crystal & space group & system & functional & remark & result & lab value \\
\hline
ideal β-cristobalite germanium dioxide & - & P = 1.5 GPa & WC & - & volume 21.2 Å³/atom & GeO2 (P42/mnm) at ambient pressure: volume 9.23 Å³/atom (diffraction) \\
ordered GaP$_{0.5}$Sb$_{0.5}$ & R3m, rhombohedral & in the In$_{2}$PSb lattice & DFT (PBEsol) & - & density of states within about 0.2 eV of the Fermi level 0.085 states/eV per atom & - \\
L10 NiFe & P4/mmm & -1% biaxial strain in the (001) plane & DFT (PBE) & without LO-TO splitting & top optical phonon 291 cm-1 & - \\
H$_{2}$CdO$_{2}$ & - & sheet, biaxial strain ε$_{∥}$ = -1% & HSE06@PBE & - & calculated band gap 3.85 eV & - \\
fcc gold & - & uniaxial strain ∥ [001]: +1.6% & DFT (PBEsol) & - & density of states within about 0.2 eV of the Fermi level 0.285 states/eV per atom; mean Fermi velocity 13.37 10⁵ m/s; energy relative to the unstrained cell 0.458 meV/atom; uniaxial stress, positive in tension 0.553 GPa & - \\
ZrSiO4 & F-43m & - & WC & - & mean electron mass 0.68 m_e & - \\
ErFe6In6 & Immm & - & DFT (PBE) & - & energy of formation -0.01 eV/atom & - \\
rock-salt silver chloride & - & uniaxial strain ∥ [110]: +1.5% & MACE-MPA-0+D3(BJ) (machine-learned potential) & - & energy relative to the unstrained cell 0.212 meV/atom; uniaxial stress, positive in tension 0.216 GPa & - \\